{"formula": "B2 AlIr", "sg": "#221", "case": "neutral aluminum vacancy, 32-atom supercell, Al-rich conditions", "xc": "DFT-PBEsol", "formation enthalpy [eV]": 2.11}
{"formula": "ordered Mg0.25Zn0.75O", "sg": "#215", "case": "neutral copper interstitial defect, vs. pure elements, 32 atoms/cell", "xc": "DFT-PBE", "remark": "doubtful", "formation enthalpy [eV]": 3.21}
{"formula": "Ge2NiPd(100) slab", "sg": "#31", "case": "slab thickness = 3.6 Å", "xc": "PBE+rVV10L", "N(E) within ~0.4 eV of EF [states/eV per atom]": 0.581}
{"formula": "CHf3N2", "sg": "#71", "xc": "PET-MAD-S 1.6 (machine-learned potential)", "G_VRH [GPa]": 156.6, "E_VRH [GPa]": 381.5, "VRH Poisson's ratio": 0.218, "polycrystalline longitudinal sound velocity [km s⁻¹]": 5.705, "polycrystalline transverse sound velocity [km s⁻¹]": 3.426, "Debye temperature from elastic wave velocities [K]": 493.7}
{"formula": "orthorhombic PdS2", "sg": "Pbca", "case": "sheet, 1 layer", "xc": "rev-vdW-DF2", "calculated energy gap [eV]": 1.13, "measured": "bulk PdS2 (Pbca): band gap 0.7 eV"}
{"formula": "RbSbF6", "sg": "R-3", "case": "(11-20) surface, 7.7 Å film", "xc": "DFT-r2SCAN", "conduction band minimum below the vacuum level [eV]": 3.79}
{"formula": "C", "sg": "Fd-3m", "xc": "DFT-PBEsol", "calculated energy gap [eV]": 4.04, "measured": "band gap 5.5 eV (diamond)"}
{"formula": "ordered AlTe0.5Se0.5", "sg": "#187", "xc": "PET-OMat-S+D3(BJ) (machine-learned potential)", "elastic constant C44 [GPa]": 8.00, "ω_max(Γ) of the simulation cell [cm^-1]": 446.8}